GGA-PBE run on Ti2W2CN in Imm2 finished: volume = 12.6 Å³ per atom
GGA-PBE run on Pb₂S₂SeSn₂Te in Pm, superlattice period 2 + 2 finished: volume = 29.1 Å³ per atom
MACE-MPA-0 (machine-learned potential) run on M'-yttrium tantalate finished: volume = 12.7 Å³ per atom [measured: volume = 12.22 Å³/atom (diffraction)]
GGA-PBE run on PbSeSnTe in P4/mmm finished: volume = 31.9 Å³ per atom
GGA-PBEsol run on Co₃Ta in I4/mmm finished: volume = 11.7 Å³ per atom [measured: Co3Ta (Pm-3m): volume = 12.36 Å³/atom (diffraction)]
PET-OMAD-S (machine-learned potential) run on TaP2 in I4/mmm finished: volume = 14.0 Å³ per atom
PET-MAD-S 1.6+D3(BJ) (machine-learned potential) run on Br₂CsRb in P4/mmm, superlattice period 1 + 1 finished: volume = 36.7 Å³ per atom
r²SCAN run on GeO₄Sn in P4̄2₁m finished: volume = 10.7 Å³ per atom
GGA-PBE run on AuPt in Cmme, superlattice period 4 + 4 finished: volume = 17.0 Å³ per atom
MACE-MPA-0 (machine-learned potential) run on alpha-manganese(II) sulfate finished: volume = 12.9 Å³ per atom [measured: volume = 12.09 Å³/atom (diffraction)]
PET-OMat-S (machine-learned potential) run on AlAsGa₃P₂Sb in Cm, superlattice period 1 + 1 finished: volume = 23.7 Å³ per atom
GGA-PBE run on In2SbAs in P3m1, 1 + 1 superlattice finished: volume = 33.0 Å³ per atom